First-principles data

r2SCAN meta-GGA predicts that PtFeNi4 (Pmmm) (remark: doubtful: it includes the strain energy of another functional's geometry) has a heat of formation of -0.10 eV/atom.
HSE06 hybrid DFT gives tetragonal RbCuMnTe2 (I-4m2) (+1.2% uniaxial strain along [001]) a calculated Eg of 1.77 eV.
r2SCAN meta-GGA predicts that NbWMo (C2/m) (at 16 GPa) has a distance from molybdenum to the furthest atom in its first coordination sphere of 2.734 Å and a dilatation ΔV/V of -5.460 %.
MACE-MPA-0 (machine-learned potential) gives orthorhombic CuZn4O5 (Immm) a heat of formation of -1.24 eV/atom.
DFT (PBEsol) predicts that In5GaSb6 (C222) (+3% biaxial strain in the (010) plane) has an energy difference ΔE with respect to the unstrained lattice of 10.25 meV/atom and a mean in-plane stress σ∥ (positive = tensile) of 1.631 GPa.
r2SCAN meta-GGA gives tetragonal CdSn4Se5 (I4/m) (at 1.5 GPa) a dilatation ΔV/V of -2.722 %.
SevenNet-l3i5+D3(BJ) (machine-learned potential) predicts that orthorhombic gallium arsenate (C2221) has a volume of 14.6 Å³/atom. As measured, GaAsO4 (P3121) has a volume of 13.63 Å³/atom (293 K, diffraction).
EAM (force field) gives orthorhombic Co2Cu4AgPt (Pmm2) a Hill-averaged shear modulus GH of 40.05 GPa, a VRH-averaged elastic modulus E of 109.4 GPa, a Poisson's ratio (Voigt–Reuss–Hill average) of 0.366, a longitudinal wave speed cL in a polycrystal of 4.141 km s⁻¹, a transverse elastic wave velocity in the polycrystal of 1.903 km s⁻¹ and a Debye temperature from elastic constants of 273.9 K.
r2SCAN+D3(BJ) gives trigonal Hf2NbS3Te3 (P3m1) (-3% biaxial strain in the (0001) plane, other dimensions held) a DOS near EF (about ±0.2 eV) of 0.469 states/eV per atom and a mean in-plane stress σ∥ (positive = tensile) of -4.258 GPa.
HSE06 hybrid DFT predicts that cubic NaBaCoH6 (F-43m) has an a-axis lattice constant of 7.561 Å, a density of 3.462 g/cm3, a mean nearest-neighbour (NN) spacing of 1.803 Å, a shortest center-to-vertex distance in the Co coordination polyhedron of 1.548 Å and a distance from cobalt to the furthest atom in its first coordination sphere of 1.548 Å.
PBE+U predicts that triclinic Co2TlO3 (P-1) has a volume of 20.6 Å³/atom.
mBJ gives scheelite-type scandium vanadate a calculated Eg of 3.35 eV. In the lab, ScVO4 (I41/amd) shows an optical gap of 3.49 eV (77 K, lowest band of the luminescence excitation spectrum).